First-principles data

When BiMnO3 [C2/c] (spins ferromagnetic) is calculated with r2SCAN meta-GGA, the a is 9.588 Å, the cell parameter along the b axis is 5.538 Å, the c-axis length is 9.680 Å, the density is 8.492 g/cm^3, the mean nearest-neighbor separation is 2.028 Å and the conventional unit cell angle β is 108.3 deg. As measured, BiMnO3 (perovskite) has a density of 8.43 g/cm³ (from unit-cell volume). As measured, BiMnO3 (C2/c) has a = 9.569, b = 5.602, c = 9.879 Å (single crystal, 4.8 K, single-crystal X-ray diffraction, on the paper's own axes).

We ran r2SCAN meta-GGA on orthorhombic In5Ag8Ni [Amm2, no. 38] (P = 5 GPa) and found that its a is 4.555 Å, its cell parameter along the b axis is 3.051 Å, its c-axis length is 35.60 Å, its density is 10.04 g/cm^3, its mean nearest-neighbor separation is 2.818 Å and its shortest Ni–X distance (X in the first shell) is 2.797 Å.

When ScTiNi2 [P4/mmm] is calculated with DFT (PBEsol), the a is 3.020 Å, the c-axis length is 6.264 Å, the density is 6.112 g/cm^3 and the mean nearest-neighbor separation is 2.588 Å.

When hexagonal Ta4SrO11 [P6322, no. 182] (P = 8 GPa) is calculated with HSE06 hybrid DFT, the a is 6.161 Å, the c-axis length is 12.22 Å, the density is 8.163 g/cm^3, the mean nearest-neighbor separation is 1.993 Å, the shortest O–X distance (X in the first shell) is 1.941 Å and the longest O–X distance (X = first-shell neighbor) is 2.026 Å. Measurements on Ta4SrO11 (P6322) at ambient pressure find a = 6.254, c = 12.332 Å (295 K, diffraction).

We ran r2SCAN meta-GGA on orthorhombic InTi7 [Cmmm, no. 65] (P = 3 GPa) and found that its a is 6.045 Å, its cell parameter along the b axis is 11.89 Å, its c-axis length is 3.851 Å, its density is 5.396 g/cm^3, its mean nearest-neighbor separation is 2.811 Å and its mean first-shell distance ⟨R⟩ for the Ti site is 3.023 Å.

We ran r2SCAN meta-GGA on Heusler BiPd2Y and found that its a is 6.900 Å, its density is 10.33 g/cm^3 and its mean nearest-neighbor separation is 2.988 Å.

We ran r2SCAN meta-GGA on BaCF [C2/m] and found that its a is 7.710 Å, its cell parameter along the b axis is 4.378 Å, its c-axis length is 7.652 Å, its density is 4.345 g/cm^3, its mean nearest-neighbor separation is 2.186 Å and its conventional unit cell angle β is 94.81 deg.

When rhombohedral Sn4Ti6Zr [R-3m, no. 166] ((0001) plane strained biaxially by +1%) is calculated with r2SCAN meta-GGA, the a is 5.762 Å, the c-axis length is 22.45 Å, the density is 6.583 g/cm^3, the mean nearest-neighbor separation is 2.826 Å, the shortest Ti–X distance (X in the first shell) is 2.804 Å and the longest Ti–X distance (X = first-shell neighbor) is 3.147 Å.

When hexagonal TlY2RbSe4 [P-6m2, no. 187] ((11-20) plane strained biaxially by -1%) is calculated with HSE06 hybrid DFT, the a is 4.163 Å, the c-axis length is 15.59 Å, the density is 5.516 g/cm^3, the mean nearest-neighbor separation is 2.986 Å, the shortest Se–X distance (X in the first shell) is 2.864 Å and the longest Se–X distance (X = first-shell neighbor) is 2.879 Å.

We ran r2SCAN+D3(BJ) on orthorhombic dicopper telluride [Cmcm, no. 63] ((010) plane strained biaxially by +2%) and found that its a is 4.154 Å, its cell parameter along the b axis is 13.89 Å, its c-axis length is 4.041 Å, its density is 7.257 g/cm^3, its mean nearest-neighbor separation is 2.506 Å and its shortest Te–X distance (X in the first shell) is 2.546 Å. In experiments on unstrained Cu2Te (hexagonal, P6/mmm), the density is 7.27 g/cm³.

We ran HSE06+D3 on triclinic C24H18N6 [P-1, no. 2] and found that its a is 6.921 Å, its cell parameter along the b axis is 8.584 Å, its c-axis length is 9.483 Å, its density is 1.354 g/cm^3, its mean nearest-neighbor separation is 1.153 Å and its shortest H–X distance (X in the first shell) is 1.019 Å. In the lab, it shows a = 6.899, b = 8.655, c = 9.67 Å (single crystal, 298 K, single-crystal X-ray diffraction, on the paper's own axes).

When Ta2O5 [C2/m] (+1.2% uniaxial strain along [100]) is calculated with r2SCAN meta-GGA, the a is 8.532 Å, the cell parameter along the b axis is 6.758 Å, the c-axis length is 5.659 Å, the density is 5.922 g/cm^3, the mean nearest-neighbor separation is 1.875 Å and the shortest Ta–X distance (X in the first shell) is 1.852 Å. As measured, unstrained Ta2O5 (orthorhombic) has a density of 8 g/cm³.

When MgInSnSb [P4mm] (+0.75% uniaxial strain along [001]) is calculated with r2SCAN meta-GGA, the a is 3.354 Å, the c-axis length is 9.180 Å, the density is 6.105 g/cm^3, the mean nearest-neighbor separation is 3.173 Å, the shortest Mg–X distance (X in the first shell) is 3.088 Å and the longest Mg–X distance (X = first-shell neighbor) is 3.354 Å.

We ran r2SCAN meta-GGA on In2AlAs2Sb [P-3m1] and found that its a is 3.944 Å, its c-axis length is 10.25 Å, its density is 6.351 g/cm^3, its mean nearest-neighbor separation is 2.791 Å, its shortest Al–X distance (X in the first shell) is 2.680 Å and its longest Al–X distance (X = first-shell neighbor) is 2.680 Å.

When Ta5Mn3 [P4/mmm] is calculated with r2SCAN meta-GGA, the a is 3.081 Å, the c-axis length is 12.80 Å, the density is 14.61 g/cm^3 and the mean nearest-neighbor separation is 2.650 Å.

We ran HSE06 hybrid DFT on alpha-cadmium diphosphide and found that its a is 9.940 Å, its cell parameter along the b axis is 5.438 Å, its c-axis length is 5.200 Å, its density is 4.120 g/cm^3, its mean nearest-neighbor separation is 2.297 Å and its shortest Cd–X distance (X in the first shell) is 2.562 Å. In the lab, it shows a = 9.9, b = 5.408, c = 5.171 Å (diffraction, on the paper's own axes) and a density of 4.19 g/cm³ (α, single crystal, directly measured density).